compound, space group, system, experiment, functional, calculated band gap [eV]
Y3PdZn2 intermetallic, "P4/mmm, No. 123", -1.2% uniaxial strain along [001], -, LDA, 0.00
Ni3Pd3Sn2 intermetallic, "P21/m, No. 11", +3% shear strain between [001] and [010], -, PBEsol, 0.00
Nb5Ta4Co, P4/mmm, -, -, SOGGA11, 0.00
manganese aluminum germanide (MnAl2Ge), "P63/mmc, No. 194", -, -, r²SCAN-L, 0.00
ordered ZnSiAs1.5Sb0.5, "C2, No. 5", -, -, r2SCAN, 1.04
TiSeS4, "P2/m, No. 10", -2.4% biaxial strain in the (100) plane, -, LDA, 0.49
WNi3AlGa intermetallic, "P4mm, No. 99", -, -, PBEsol, 0.00
Mn2Ni4PtPd intermetallic, "Pmmm, No. 47", "+2.25% biaxial strain in the (001) plane, other dimensions held", -, HSE06, 0.00
YPdAl5 intermetallic, "P4/mmm, No. 123", "+1% uniaxial strain along [100], other dimensions held", -, v2-sregTM, 0.00
Nb3Au intermetallic, "Pm-3n, No. 223", -3.6% biaxial strain in the (001) plane, "unstrained Nb3Au (Pm-3n): band gap 0 eV (a metal, no gap)", PBEsol, 0.00
indium gallium phosphide (In2GaP3), "Immm, No. 71", -, -, HSE06, 0.00
CaPb3Ge2O8, "C2, No. 5", -1% uniaxial strain along [010], -, HSE06, 4.04
iron germanide (Fe3Ge), "Pm-3m, No. 221", -, -, HSE06, 0.00
Li4OBr2, "I4/mmm, No. 139", +2% biaxial strain in the (110) plane, -, revTPSS, 4.81
lead magnesium tin sulfide (PbMgSn2S4), "Cmmm, No. 65", on the lattice of PbMgSn2Se4, -, TM, 0.00
cobalt nickel selenide (Co5NiSe8), "F-43m, No. 216", on the lattice of Co5NiS8, -, HSE06, 0.00